At the rSCAN level, NiPd₅Si₃ (No. 38) (remark: doubtful: it includes the strain energy of another functional's geometry) shows a ΔH_f of -0.60 eV atom⁻¹.

At the PET-OMAD-S (machine-learned potential) level, SnSi₂C₃ (No. 156) (-2% biaxial strain in the (0001) plane) shows a volume of 12.0 Å³ per atom.

According to HSE06, In3P2As (Imm2) has a calculated energy band gap of 1.12 eV.

At the vdW-DF-cx level, ScLaSi₂O₇ (No. 5) (remark: doubtful: it includes the strain energy of another functional's geometry) shows a ΔH_f of -3.29 eV atom⁻¹.

At the LAK level, NiMg₃O₄ (No. 221) (remark: doubtful) shows a hole effective mass m_h* harmonically averaged over directions of 1.228 mₑ.

According to PBE, a sheet of NbOBrI (+1.5% biaxial strain in its plane) has an average nearest-neighbor distance ⟨d_NN⟩ of 2.276 Å and an out-of-plane distance between the outermost atoms of 4.561 Å.

At the MACE-MPA-0 (machine-learned potential) level, V₃Te₄ (No. 176) (remark: doubtful: it relaxed to a cell whose proportions differ from the given one's by over 8%) shows a Hill shear modulus of 22.63 GPa, a Hill Young's modulus E_H of 54.14 GPa, a c11 of 55.58 GPa, a c12 of 15.28 GPa, a c13 of 20.52 GPa and a c33 of 43.86 GPa.

According to PET-MAD-S 1.6+D3(BJ) (machine-learned potential), zinc-blende CdS (F-43m) (+1.5% biaxial strain in the (111) plane, other dimensions held) has an E_strained − E_unstrained of 4.980 meV per atom and a ⟨σ_∥⟩ (tension positive) of 2.027 GPa.

According to BLYP, ordered Ga₀.₂Al₀.₈P₀.₂As₀.₈ (No. 160) has a calculated minimum vertical band gap of 1.339 eV.

At the PBE level, a sheet of BAs shows an ionization energy of 4.91 eV.

In experiments on unstrained Li6TeO6 (R-3), the volume is 9.69 Å³/atom (diffraction). At the PET-OMAD-S (machine-learned potential) level, Li₆TeO₆ (No. 148) (+1.2% biaxial strain in the (0001) plane) shows a volume of 10.3 Å³ per atom.

According to PBE+D3(BJ), Pb₃CdO₄ (No. 99) (on the lattice of CdSn3O4) has a hole effective mass m_h* harmonically averaged over directions of 0.904 mₑ.